Calculated properties

[HSE06] Hg2WO4 in Pc: cell volume per atom = 16.8 Å³/atom
[r²SCAN+rVV10] CdZn3Se4 (cadmium zinc selenide) in P2_1, (30-1) slab: E_vac − E_VBM = 5.93 eV
[r2SCAN] CaSiTeO6 in P-6c2: shear elastic modulus = 62 GPa, tensile modulus = 160 GPa
[r2SCAN] Ca9In3O2 in P-3m1, (20-21) surface: electron work function = 2.95 eV
[r2SCAN] rutile SnO2 in P42/mnm: mass density = 6.90 g/cc, E_hull (compound itself excluded from the hull) = -514 meV per atom, cohesive energy = 4.85 eV/atom; vs experiment: density 6.95 g/cm³ (cassiterite, single crystal), cohesive energy 4.76 eV per atom (heats of formation)
[ensemble Monte Carlo (on r²SCAN's valleys corrected by HSE06)] CuCd2AlTe4 (copper cadmium aluminum telluride) in I-4, bands: hse06, direction: fastest, kelvin: 300, field: 100, length: 50: electron ⟨v⟩ over the first 50 nm travelled at F = 100 kV/cm = 3.71 10⁷ cm/s, longitudinal electron mobility (∥ E, Monte Carlo) = 1400 cm²/(V s)
[r2SCAN] CsTlBa2V2O8 in P2_1: formation energy from the elements = -2.73 eV/atom
[Boltzmann equation in r²SCAN+rVV10] orthorhombic molybdenum trioxide: relative coherence contribution to the lattice thermal conductivity at 300 K (BTE, r2SCAN) = 3.62 %, κL,max/κL,min at 300 K (r2SCAN, BTE) = 5.36, κ_lat along the lowest-conductivity axis (T = 300 K, BTE, r²SCAN) = 2.29 W/m-K, mean relative spectral width of the phonon modes at 300 K from Boltzmann transport theory at the r²SCAN level = 1.98 %, r2SCAN BTE lattice thermal conductivity at 300 K, averaged over x, y and z = 8.14 W/m-K, mean phonon thermal conductivity κph at 300 K and 20 nm grain size calculated using r2SCAN with van der Waals corrections = 4.4 W/m-K
[r2SCAN] Zr6AuIn in F4132: shear elastic modulus = 62 GPa, tensile modulus = 158 GPa
[r²SCAN+U] iron(II) oxide in I-4m2, temperature: 300 (remark: without scattering by spins): maximum directional κL at 300 K from the r2SCAN+U phonon Boltzmann transport equation = 8.22 W/m-K, average κL at 300 K without isotope scattering (r2SCAN+U, phonon BTE) = 8.06 W/m-K, a-axis lattice thermal conductivity κ_lat at 300 K (r2SCAN+U, phonon BTE) = 8.22 W/m-K, lattice contribution to the thermal conductivity along b at 300 K (Peierls–Boltzmann equation, r2SCAN with a Hubbard U correction) = 8.22 W/m-K, lattice thermal conductivity along the c axis at 300 K (BTE, r2SCAN+U) = 7.66 W/m-K; vs experiment: FeO (Fm-3m): thermal conductivity 2.3 W/(m K) (polycrystal, 298 K, laser flash); FeO (wustite, Fm-3m): thermal conductivity 10 W/(m K) (296 K)
[r²SCAN+U] TlFeOF2 in P4/mmm: magnetic moment per atom = 0.00 μB/atom
[r²SCAN with independent particles and HSE06's gap, at 589 nm] GdAu3O6 (gadolinium gold oxide) in I4_1/a, gap: HSE06, wavelength: 589, thickness: 500: refractive index at 589 nm (for photon energies below the direct gap) = 2.54, optical birefringence at λ = 589 nm (provided ħω is below the direct bandgap) = 0.224
[PBEsol] Cu2In3Ga intermetallic in P-4m2: calculated energy gap = 0.00 eV
[r²SCAN+rVV10] CdBe2Te3 (cadmium beryllium telluride) in Cmc2_1: shear elastic modulus = 29 GPa, tensile modulus = 73 GPa
[r2SCAN] NaCaIn2S4 (sodium calcium indium sulfide) in Imma: net transport spin polarization along the majority-spin direction = 0.00 %, min. plasma freq. over all directions = 0.93 eV, largest principal plasma frequency = 1.44 eV, ρ0λ = 102.6 10⁻¹⁶ Ω m², resistivity times electron mean free path along the axis where the product is smallest = 71.8 10⁻¹⁶ Ω m², resistivity–mean free path product along the least favorable axis = 160.7 10⁻¹⁶ Ω m²
[r²SCAN+rVV10] Al2BiSb (aluminum bismuth antimonide) in I-42d, (110) slab: E_vac − E_VBM = 4.79 eV
[r2SCAN] (01-12)-oriented Tl3InSb2Te2Se4 surface in P-3m1: surface formation energy = 0.25 J/m2
[r²SCAN+rVV10] BiP in R3m: bulk modulus B0 = 51 GPa
[r2SCAN] HfTiNi2Ge2 (hafnium titanium nickel germanide) in P-4m2: shear elastic modulus = 93 GPa, tensile modulus = 233 GPa
[r2SCAN] MgGaAlO4 in Imma: cell volume per atom = 9.7 Å³/atom
[r²SCAN+rVV10] La2BiO2 (lanthanum bismuth oxide) in Cmcm: mass density = 7.38 g/cc, E_hull (compound itself excluded from the hull) = -107 meV per atom, cohesive energy = 6.29 eV/atom, DOS(EF) = 0.04 per eV per atom
[r2SCAN] VTcSi in P-62m: formation energy from the elements = -0.56 eV/atom
[evGW0 from r²SCAN] LiZnInAsP in Pmm2: minimum vertical QP gap in eigenvalue-only self-consistent GW with fixed W (evGW0) = 1.28 eV
[Boltzmann equation in PET-MAD, on a structure that the potential relaxed and DFT didn't] Cs2Cd3GeSe6 in C2/c, temperature: 300: proportion of lattice thermal conductivity due to interband phonon tunnelling at 300 K (Boltzmann transport, machine-learned interatomic potential) = 35.12 %, four-phonon scattering fraction for heat-carrying phonons at 300 K (BTE, MLIP) = 14.8 %, MLIP-BTE mean free path Λ50 at 50% thermal conductivity accumulation at 300 K = 16.0 nm, MLIP lattice thermal conductivity in the a direction at 300 K from the phonon BTE = 0.45 W/m-K, phononic thermal conductivity κph parallel to the crystallographic b axis at 300 K from the BTE with a machine learning potential (MLP) = 0.44 W/m-K, κph ∥ c (300 K, BTE, ML potential) = 0.28 W/m-K